Simulation summary

W2S3Se in P3m1, Sb substituting for Se (site 1 of 2), 1 in 6; r2SCAN+D3(BJ); a-axis length 3.199 angstrom; unit-cell parameter c 25.34 angstrom; mean dopant-site bond length (CN = 3) 2.786 angstrom; per-atom volume change ΔV/V0 0.799 %
B4 ZnO, N-on-O substitution, 4.17% N; DFT (PBEsol); a-axis length 3.228 angstrom; unit-cell parameter c 5.218 angstrom; mean dopant-site bond length (CN = 4) 1.925 angstrom; per-atom volume change ΔV/V0 -0.070 %
orthorhombic MnFe2Co2 in Imm2; DFT (PBEsol) (remark: doubtful); a-axis length 2.430 angstrom; unit-cell parameter b 3.452 angstrom; unit-cell parameter c 12.20 angstrom; density 9.230 g/cm^3; average nearest-neighbour interatomic distance 2.423 angstrom; closest atom–atom distance 2.414 angstrom
hexagonal BaSn5 in P6/mmm; DFT (r2SCAN); a-axis length 5.396 angstrom; unit-cell parameter c 7.229 angstrom; density 6.658 g/cm^3; average nearest-neighbour interatomic distance 3.140 angstrom; closest atom–atom distance 2.945 angstrom [expt.: a = 5.37, c = 7.097 Å (hexagonal, single crystal, 300 K, single-crystal X-ray diffraction)]